Simulation summary

With r2SCAN, we obtain for rhombohedral Ba$_{2}$Pd$_{6}$GeAs (space group R$\bar{3}$m) a volume per atom of 21.8 Å³/atom.
Calculations on trigonal Ge$_{2}$HgS$_{2}$Te (space group P$\bar{3}$m1) with PET-MAD-S 1.6 (machine-learned potential) yield a volume per atom of 22.4 Å³/atom.
With PET-MAD-S 1.6 (machine-learned potential), we obtain for orthorhombic ZnP$_{2}$ (space group Pna2$_{1}$) (under 20 GPa pressure) a volume per atom of 16.4 Å³/atom. When ZnP2 (P41212) at ambient pressure is measured, the volume is 19.99 Å³/atom (diffraction).
With r2SCAN+D3(BJ), we obtain for orthorhombic ordered TaMo$_{0.5}$W$_{0.5}$S$_{4}$ (space group Pmm2) a volume per atom of 18.7 Å³/atom.
With LAK, we obtain for trigonal HfTi$_{2}$SiC$_{4}$ (space group P3m1) a volume per atom of 13.4 Å³/atom.
With MACE-MPA-0 (machine-learned potential), we obtain for trigonal LaRh$_{2}$O$_{6}$ (space group P$\bar{3}$1m) a volume per atom of 13.7 Å³/atom.
With SevenNet-0 (machine-learned potential), we obtain for orthorhombic Mg$_{2}$GeO$_{4}$ (space group Cmc2$_{1}$) a volume per atom of 9.7 Å³/atom. In experiments on Mg2GeO4 (Fd-3m), the volume is 10.01 Å³/atom (diffraction).
With PET-OMAD-S (machine-learned potential), we obtain for monoclinic In$_{5}$GaP$_{4}$Sb$_{2}$ (space group Pm) a volume per atom of 27.3 Å³/atom.